Computed values

| formula | space group | experiment | method | bulk modulus B0 [GPa] |
|---|---|---|---|---|
| CsKSb | R3̄m | - | r2SCAN+rVV10 | 15 |
| Mo₃Ir | Pm3̄n | - | GGA-PBEsol | 306 |
| Cu₂SnO₃ | P1̄ | - | r2SCAN meta-GGA | 77 |
| LiLuMg2Cd4Te8 | P3m1 | - | r2SCAN meta-GGA | 36 |
| Sc2Co | I4/mcm | - | r2SCAN meta-GGA | 75 |
| CaSnTe₂ | C2/m | - | r2SCAN+rVV10 | 44 |
| TiSe2 | P63/mmc | - | r2SCAN+D4 | 36 |
| Sc₃B₄Se | P6̄m2 | - | GGA-PBEsol | 164 |
| LiSc₂F₇ | I4̄m2 | - | r2SCAN meta-GGA | 57 |
| Sm3Cu2O6 | I4/mmm | - | r2SCAN meta-GGA | 156 |
| AlBAs₂ | I4̄2d | - | r2SCAN meta-GGA | 101 |
| TiRuGe | P6̄2m | - | r2SCAN meta-GGA | 201 |
| In₃SnO₆ | R3 | - | r2SCAN meta-GGA | 161 |
| Pb2HfTiO6 | P21/c | - | r2SCAN meta-GGA | 119 |
| CsHg2Cl5 | P21/m | - | r2SCAN+rVV10 | 18 |
| ZnV2O6 | Pbcn | ZnV2O6 (monoclinic ambient phase, C2/m): bulk modulus = 129 GPa (300 K, high-pressure synchrotron powder XRD) | r2SCAN+U | 162 |
| CaCuO2 | P4/mmm | bulk modulus = 96 GPa | r2SCAN+U | 136 |
| Na₃CaFe₂(PO₄)₃ | R3̄c | - | r2SCAN+U | 107 |
| AgAlSi₂As₄ | I4̄2m | - | r2SCAN meta-GGA | 75 |
| Mg₄Pt₇Ga₆ | Im3̄m | - | r2SCAN meta-GGA | 143 |
| Cu₅NiGa₂S₈ | P4̄2m | - | r2SCAN meta-GGA | 86 |
| Bi₂FeInO₆ | R3 | - | r2SCAN+U | 100 |
| Dy₂CdGe₂ | P4/mbm | - | GGA-PBEsol | 85 |
| RbSnBi | I4̄2d | - | r2SCAN meta-GGA | 13 |